Simulation summary

- PbV4C2As (space group P-6m2), constrained to the V4GaC2As lattice: PET-OMat-S (machine-learned potential) elastic constant C44 127.3 GPa, Poisson's ratio ν_H in the Hill approximation 0.289, longitudinal wave velocity of the polycrystalline aggregate 6.664 km/s, transverse wave speed c_T in a polycrystalline solid 3.631 km/s, Debye temperature from elastic wave velocities 526.2 K
- A15 AuV3, ε_[001] = +1%, uniaxial: CHGNet 0.3.0 (machine-learned potential) energy relative to the unstrained structure 0.440 meV atom⁻¹, σ_uniaxial (tensile > 0) 0.855 GPa
- RuCo3Si8 (space group Cmmm), at 8 GPa: r²SCAN atomic volume 12.6 Å³ per atom
- BiLuO4 (space group P21/c), ε_[001] = -1%, uniaxial: PET-MAD-S 1.6 (machine-learned potential) atomic volume 12.9 Å³ per atom
- InB3P3As (space group Cm): HSE calculated band gap 0.51 eV
- BiFeO3 (bismuth ferrite) (space group R-3c): PET-OMat-S (machine-learned potential) atomic volume 12.3 Å³ per atom [experiment: BiFeO3 (R3c): volume = 12.46 Å³/atom (298 K, diffraction)]
- SrCl2 (strontium chloride) (space group P63/mmc): HSE calculated band gap 5.05 eV [experiment: SrCl2 (Fm-3m): band gap = 7.5 eV (Cl K and L2)]
- Ga5B2N5P2 (space group R3m): r2SCAN+rVV10 formation enthalpy 0.00 eV per atom
- Hf4Mn2Ir4NiPtAl4 (space group I-42m): MN15-L mean density of states in a window of roughly ±0.4 eV centred on E_F 0.404 states/eV per atom
- AlY2BN4 (space group P-6m2), constrained to the In2AlBN4 lattice: r²SCAN average nearest-neighbor distance ⟨d_NN⟩ 1.840 Å, avg. NN distance at the Y site (5 neighbors) 2.199 Å
- Fe2AsI (space group R3m), on the lattice of Fe2AsBr: GGA-PBEsol mean density of states in a window of roughly ±0.2 eV centred on E_F 0.782 states/eV per atom, average Fermi velocity 2.167 10⁵ m/s, spin polarization ratio near the Fermi energy -30.29 %, maximum site-projected spin moment 2.217 μB
- BiSnAg2Te4 (space group Imma), ordering with Imma symmetry, 46% of pairs unlike: PET-MAD-S 1.6 (machine-learned potential) formation enthalpy -0.19 eV per atom
- Bi2LaO4Cl (space group P4/mmm), biaxially strained by +1% in the (001) plane, cell otherwise fixed: HSE effective mass of electrons 0.30 m₀
- MnNiSrGe2 (space group I-4m2), -0.5% biaxial strain parallel to (110): GAM mean density of states in a window of roughly ±0.2 eV centred on E_F 0.515 states/eV per atom, spin polarization ratio near the Fermi energy 18.63 %, maximum site-projected spin moment 3.674 μB
- ordered CuIn0.5Al0.5O2 (space group P2/m): SevenNet-l3i5 (machine-learned potential) frequency of the lowest Γ-point optical mode (negative values denote imaginary frequencies) 31.05 cm-1
- Bi3SbSeTe5 (space group R3m): PET-OMat-S+D3(BJ) (machine-learned potential) G_H 16.75 GPa, polycrystalline Young's modulus (Hill) 43.21 GPa, elastic constant C11 61.75 GPa, elastic constant C12 19.62 GPa, elastic constant C13 26.15 GPa, elastic constant C33 43.13 GPa